Computed values

Calculations on a neutral Si vacancy (site 1 of 2) in kyanite (Al2SiO5) (P-1) (32-atom cell) with DFT-LDA (remark: doubtful: differences from other cells or methods may come from unequal k-meshes, smearings or other settings) yield a maximum site-projected spin moment of 0.520 μ_B.

Calculations on the (10$\bar{1}$0) face of NbTa$_{5}$N$_{6}$ (P$\bar{6}$2m) (t$_{film}$ = 13.5 Å) with rev-vdW-DF2 (remark: doubtful: it includes the strain energy of another functional's geometry) yield a γ$_{surf}$ of 3.57 J/m^2.

Calculations on the (010) face of Ga$_{3}$InAl$_{2}$Sb$_{6}$ (Cm) (t$_{film}$ = 6.6 Å) with DFT (PBEsol) yield a theoretical VBM–CBM gap of 0.00 eV.

With HSEsol, we obtain for the (001) surface of MgO (Fm-3m) (17.0 Å film) a theoretical VBM–CBM gap of 5.04 eV. Experiment gives bulk MgO (rock salt, Fm-3m) a band gap of 7.83 eV.

With GLLB-SC, we obtain for Cd$_{4}$S$_{2}$TeSe (Pm) a direction-averaged hole mass m$_{h}$ (harmonic mean) of 0.555 m0.

With DFT (PBEsol), we obtain for CoCuAl (F-43m) (remark: doubtful: it includes the strain energy of another functional's geometry) a formation enthalpy of 0.31 eV/atom.

Calculations on the (010) surface of Ga3AsSb2 (Imm2) (6.4 Å film) with DFT (PBE) yield an EA of 4.64 eV.

Calculations on the neutral S vacancy in YLiS$_{2}$ (R$\bar{3}$m) (28-atom supercell, elemental reference states) with PET-MAD-S 1.6 (machine-learned potential) yield an E$_{form}$ of 4.83 eV.

Calculations on Zr2SiGeO8 (Pmmm) with mBJ yield an electron effective mass of 0.60 m0.

Calculations on tin(II) oxide (Pmn2$_{1}$) (ε$_{biaxial}$ = -0.5%, strain plane (010)) with r2SCAN+D3(BJ) yield a theoretical largest energy gap near the Fermi level of 1.729 eV and a theoretical HOMO-LUMO energy gap ΔE$_{HL}$ of 1.729 eV. When unstrained SnO (P4/nmm) is measured, the band gap is 0.7 eV (indirect, optical absorption).

With DFT (PBEsol), we obtain for the (11$\bar{2}$0) face of Si$_{2}$CGe (R3m) (t$_{film}$ = 5.0 Å) (remark: doubtful: the cells may differ in a second way, such as a distortion that only some of them made, so their differences needn't come from the stated change) a density of states at the Fermi level of 0.307 states/eV per atom.

With LDA+U, we obtain for the (010) surface of TaVO5 (P21/m) (9.3 Å film) an ionization potential of 6.41 eV.

With DFT (PBE), we obtain for a 2D sheet of boron nitride (P$\bar{6}$m2) (2 ML) (remark: doubtful) an electron effective mass of 0.86 m0.

Calculations on the (11$\bar{2}$0) face of barium silicide (P6/mmm) (t$_{film}$ = 10.3 Å) with SevenNet-0 (machine-learned potential) yield a γ$_{surf}$ of 0.30 J/m^2.

With PET-OMat-S (machine-learned potential), we obtain for Al$_{3}$Ga$_{2}$In$_{3}$P$_{7}$N (Cm) a formation enthalpy of -0.35 eV/atom.

With revTPSS, we obtain for CdLi$_{2}$GeO$_{4}$ (C222$_{1}$) an electron effective mass of 0.39 m0.